Simulation summary

At the DFT-PBE level, Mo₂WC₃ (R32) shows a mean atomic volume of 10 Å^3/atom.
According to DFT-PBE, Co₂NiPtSi₈ (P2/m) has a mean atomic volume of 14 Å^3/atom.
According to rev-vdW-DF2, Sn₂BiSb₃Te₈ (Pm) has a mean atomic volume of 33 Å^3/atom.
According to SevenNet-l3i5 (machine-learned potential), K₄TaBiSb₂O₁₂ (I4/mmm) has a mean atomic volume of 14 Å^3/atom.
At the PET-OMat-S+D3(BJ) (machine-learned potential) level, Bi₃SbSTe₅ (P1) shows a mean atomic volume of 32 Å^3/atom.
At the SevenNet-0 (machine-learned potential) level, CaC2-type LuC2 (I4/mmm) shows a mean atomic volume of 13 Å^3/atom.
According to revPBE+D3(BJ), ordered Cs₀.₅K₀.₅CdCl₃ (Fm3̄m) has a mean atomic volume of 29 Å^3/atom.
At the DFT-PBEsol level, ordered Mg₀.₅Cd₀.₅F₂ (Cmmm) shows a mean atomic volume of 13 Å^3/atom.
According to PET-OMat-S (machine-learned potential), LaY2BiSe4 (P4/mmm) has a mean atomic volume of 26 Å^3/atom.
At the DFT-PBE level, TiMoN2 (P-6m2) shows a mean atomic volume of 10 Å^3/atom.
According to MACE-MPA-0 (machine-learned potential), cubic STO (Pm3̄m) has a mean atomic volume of 12 Å^3/atom. As measured, it has a volume of 11.85 Å³/atom (diffraction).
At the DFT-PBEsol level, CaInSb (R3m) shows a mean atomic volume of 30 Å^3/atom.
At the PBEsol+D3(BJ) level, Zn₃S₂Se (Imm2) shows a mean atomic volume of 20 Å^3/atom.
At the DFT-PBEsol level, RhCo (Amm2) shows a mean atomic volume of 12 Å^3/atom.
At the PW91 level, In₂ScGaO₆ (R3) shows a mean atomic volume of 12 Å^3/atom.
According to DFT-PBE, titania (Pnma) has a mean atomic volume of 17 Å^3/atom. Experiment gives TiO2 (P42/mnm) a volume of 10.40 Å³/atom (diffraction).
According to PET-OMAD-S (machine-learned potential), ordered Sn₀.₂₅Ge₀.₇₅ (P4̄m2) has a mean atomic volume of 26 Å^3/atom.
According to MACE-MPA-0 (machine-learned potential), Cr₃Mo (Fm3̄m) has a mean atomic volume of 13 Å^3/atom.
According to rev-vdW-DF2, FeC₂N₂Te₂ (C2/m) has a mean atomic volume of 18 Å^3/atom.
At the DFT (r2SCAN) level, LaIrCd (P6̄2m) shows a mean atomic volume of 23 Å^3/atom.
At the rev-vdW-DF2 level, CrTaSe₄ (Pmn2₁) shows a mean atomic volume of 22 Å^3/atom.
According to MACE-MPA-0 (machine-learned potential), Fe5Ni (R-3m) has a mean atomic volume of 14 Å^3/atom.
According to DFT-PBE, trirutile-type magnesium tantalate has a mean atomic volume of 12 Å^3/atom. In experiments on it, the volume is 11.38 Å³/atom (diffraction).
At the PBE+D3 level, lanthanum lutetium oxide (P3m1) shows a mean atomic volume of 15 Å^3/atom.
According to PW91, gamma-cuprous bromide (F4̄3m) has a mean atomic volume of 24 Å^3/atom. Experiment gives it a volume of 23.03 Å³/atom (diffraction).
At the DFT (r2SCAN) level, ordered Ga₀.₅In₀.₅Sb (Cm) shows a mean atomic volume of 26 Å^3/atom.
At the DFT-PBEsol level, ScInN2 (P3m1) shows a mean atomic volume of 15 Å^3/atom.
According to DFT (LDA), Sn4SSe2Te (Pmmm) has a mean atomic volume of 26 Å^3/atom.
According to MACE-MPA-0 (machine-learned potential), scandium tantalate (I4₁/a) has a mean atomic volume of 11 Å^3/atom.
According to DFT-PBE, AgCuBr₂ (P3m1) has a mean atomic volume of 27 Å^3/atom.
According to DFT (LDA), ordered GaTe₀.₅Se₀.₅ (R3m) has a mean atomic volume of 26 Å^3/atom.
At the DFT-PBE level, WSiC₂ (P6₃mc) shows a mean atomic volume of 12 Å^3/atom.